DFT results

r²SCAN predicts that Al5InN6 [C2/m, No. 12] (remark: doubtful: it includes the strain energy of another functional's geometry) has a formation energy of -1.13 eV atom⁻¹.
RPBE predicts that dititanium nitride (Ti2N) [I41/amd, No. 141] (remark: doubtful: it includes the strain energy of another functional's geometry) has a formation energy of -1.13 eV atom⁻¹. Experiment gives Ti2N (P42/mnm) a formation enthalpy of -397.4 kJ/mol, or -1.373 eV/atom (handbook value quoted as experimental).
LDA predicts that GaSc3O6 [R3, No. 146] (remark: doubtful: it includes the strain energy of another functional's geometry) has a formation energy of -3.45 eV atom⁻¹.
PBE+D3(BJ) gives a sheet of Sn3ZnO4 [Pmm2] (1 layer) a formation energy of -1.17 eV atom⁻¹.